Simulation summary

G0W0@r2SCAN predicts that NaNb5Se8 in No. 12 has a reduction in band dispersion at EF by G₀W₀ corrections to r²SCAN of -2 %, an occupied band width W_occ (G0W0 starting from r²SCAN) of 6.81 eV and a quasiparticle renormalization factor Z at EF from G₀W₀ on top of r²SCAN of 0.664.
r2SCAN predicts that Al5CoMn in No. 123 has a density ρ of 4.01 g/cm^3, a ΔE vs. competing phases of 47 meV/atom, a cohesive energy of the solid of 3.98 eV atom⁻¹ and a total DOS at the Fermi energy of 0.28 per eV per atom.
r2SCAN predicts that the (100) surface plane of Al4Ga2O10 in No. 58 has a specific surface energy of 1.00 J/m^2.
HSE06 predicts that rhombohedral LaAlO3 in R-3c has a calculated minimum direct energy gap of 5.37 eV and a calculated band gap in the presence of spin-orbit coupling of 5.31 eV. In experiments on it, the band gap is 5.6 eV (single crystal, optical measurement) and the band gap is 5.6 eV (perovskite).